Simulation summary

[DFT-PBEsol] orthorhombic SnMgO3 (Cmcm, No. 63) (remark: without LO-TO splitting): highest phonon wavenumber at q = 0 (without LO–TO splitting) = 660 1/cm
[DFT-PBEsol] Ni6Cu2C (Fm-3m) (remark: without LO-TO splitting): highest phonon wavenumber at q = 0 (without LO–TO splitting) = 685 1/cm
[DFT-PBEsol] tetragonal InPd7 (I4/mmm, No. 139), +2% strain applied along the [100] axis (remark: without LO-TO splitting): highest phonon wavenumber at q = 0 (without LO–TO splitting) = 218 1/cm
[PET-MAD-S 1.6 (machine-learned potential)] trigonal Zn2SeTe (P3m1, No. 156) (remark: without LO-TO splitting): highest phonon wavenumber at q = 0 (without LO–TO splitting) = 234 1/cm
[DFT (r2SCAN)] tetragonal AlZn2YMg (I-4m2, No. 119), lattice fixed to that of MgYZn2In (remark: without LO-TO splitting): highest phonon wavenumber at q = 0 (without LO–TO splitting) = 272 1/cm
[rVV10] trigonal SnZr2S5Se (P3m1, No. 156), under 3 GPa pressure (remark: without LO-TO splitting): highest phonon wavenumber at q = 0 (without LO–TO splitting) = 344 1/cm
[DFT-PBEsol] rocksalt PbSe, +1.8% shear deformation between [001] and [110] (remark: without LO-TO splitting): highest phonon wavenumber at q = 0 (without LO–TO splitting) = 57 1/cm; vs lab value: unstrained PbSe (NaCl type, Fm-3m): zone-centre TO phonon = 44 cm⁻¹ (77 K)
[DFT-PBEsol] Pd2AuAgSn (P3m1) (remark: without LO-TO splitting): highest phonon wavenumber at q = 0 (without LO–TO splitting) = 201 1/cm
[r²SCAN+D3(BJ)] hexagonal ZrS2 (P63mc, No. 186), biaxially strained by -3% in the (0001) plane (remark: without LO-TO splitting): highest phonon wavenumber at q = 0 (without LO–TO splitting) = 378 1/cm; vs lab value: unstrained ZrS2 (P-3m1): highest zone-centre phonon = 335 cm⁻¹ (Raman at room temperature)
[PET-OMAD-S (machine-learned potential)] rhombohedral Ba2STe (R-3m, No. 166) (remark: without LO-TO splitting): highest phonon wavenumber at q = 0 (without LO–TO splitting) = 165 1/cm
[DFT-PBEsol] orthorhombic HfGeO4 (P21212, No. 18) (remark: without LO-TO splitting): highest phonon wavenumber at q = 0 (without LO–TO splitting) = 761 1/cm
[PET-OMat-S+D3(BJ) (machine-learned potential)] orthorhombic SbNS2Cl6 (Immm, No. 71), under 1.5 GPa pressure (remark: without LO-TO splitting): highest phonon wavenumber at q = 0 (without LO–TO splitting) = 1503 1/cm